Formula  Symmetry  System  Theory  Cell volume per atom [Å^3/atom]  measured
TaVPd  P4mm  at 3 GPa  SG4  14.9  -
C30H36Br2N2O4  #2  -  PET-OMAD-S+D3(BJ) (machine-learned potential)  8.9  volume 9.52 Å³/atom (153 K, diffraction)
NiAs-type BeTe  P63/mmc  at 10 GPa  N12  16.6  -
Nb3Mn5Co3Zn  #156  -  SevenNet-l3i5 (machine-learned potential)  12.9  -
Pt2Ni3Al5  #10  -1.2% uniaxial deformation along [001]  DFT-PBEsol  12.8  -
PdNi2B  #63  ε_biax = -1% in the (001) plane  MACE-MPA-0 (machine-learned potential)  10.5  -
Ti4IrNi3  R-3m  +0.8% biaxial strain in the (0001) plane  r²SCAN+rVV10  13.7  -
SrAg2Te2  P-3m1  -  hybrid DFT (HSE06)  29.6  -
MnIn12  #204  under 2 GPa pressure  DFT-PBEsol  23.1  -
MgCd2Hg2Te5  #119  -1% uniaxial deformation along [001]  DFT-PBEsol  34.3  -
C20H10N2  #2  under 1.5 GPa pressure  PBEsol+D3  8.8  C20H10N2 (P-1) at ambient pressure: volume 10.24 Å³/atom (100 K, diffraction)
AgPSe  Pnma  +0.8% biaxial strain in the (001) plane  DFT-PBEsol  22.2  -